Simulation summary

compound  symmetry  case  theory  remark  result  measured
BaTa4O6  P4/mmm  -  r2SCAN  -  atomic volume 13 Å3/atom  -
Y3PdAuAgIn3  P3  neutral indium-on-yttrium antisite, 27-atom supercell  r2SCAN  -  mean density of states in a window of roughly ±0.4 eV centred on E_F 0.411 states/eV per atom  -
LiCd2AlSe4  I-4  nickel atom occupying an aluminum lattice site, 1/5 substitution  PBEsol  -  net spin magnetisation per cell 3 μB; maximum spin magnetic moment on a single atom 1.344 μB  -
orthorhombic dibismuth triselenide  -  -  PET-OMAD-S (machine-learned potential)  -  ΔE_f -0.4 eV/atom  Bi2Se3 (R-3m): formation enthalpy = -140.2 kJ/mol
In2GaAs3  P21  neutral As interstitial, 24-atom cell  mBEEF  doubtful: the moment doesn't fit the electron count, so bands are partly filled on this k-mesh  net spin magnetisation per cell 0.889 μB; maximum spin magnetic moment on a single atom 0.159 μB  -
AgS2  Pa-3  neutral Ag vacancy, 24-atom cell  PBEsol  -  mean density of states in a window of roughly ±0.4 eV centred on E_F 0.438 states/eV per atom  -
ScRu6P4  P-6m2  -  r2SCAN  -  a-axis length 6.887 Å; lattice constant c 3.651 Å  a = 6.9, c = 3.625 Å (single crystal, single-crystal X-ray diffraction)
Fe3Ni4Ga  I4/mmm  neutral gallium-on-iron antisite (next to 4 Ga and 8 Ni), 32-atom cell, chemical potentials of the pure elements  r2SCAN  -  ΔE_f -0.1 eV  -
Ti6O  Cmmm  -  PBEsol  -  mean density of states in a window of roughly ±0.2 eV centred on E_F 0.750 states/eV per atom  -
Hf3Ti2In  Cmmm  (010) surface plane, t_film = 19.8 Å  r2SCAN  -  E_vac − E_F 4.0 eV  -
Zn2HgBiI3  Pm  -  PBEsol  -  theoretical electronic band gap 0.3 eV  -
Hf4AlC2Sb  P-6m2  bismuth atom occupying an antimony lattice site, 1/4 substitution  mBEEF  -  mean density of states in a window of roughly ±0.4 eV centred on E_F 0.357 states/eV per atom  -
BaSrCoVO6  F-43m  -  WC  -  ΔE_f -2.3 eV/atom  -
scandium orthoaluminate perovskite  Pnma  nickel atom occupying an aluminum lattice site, 1/8 substitution  HSE06  -  theoretical widest gap in the density of states around E_F 2.580 eV; theoretical HOMO-LUMO energy gap ΔE_HL 2.580 eV; net spin magnetisation per cell 1 μB; maximum spin magnetic moment on a single atom 0.871 μB  -
HfP2O6Cl2  P-3m1  -  HSE06+D3  -  theoretical electronic band gap 6.1 eV  -
In4Ga4SSe7  Cm  Sn substituting for Ga (site 1 of 4), 1 in 8  MACE-MPA-0+D3(BJ) (machine-learned potential)  -  ΔE_sub 0.5 eV  -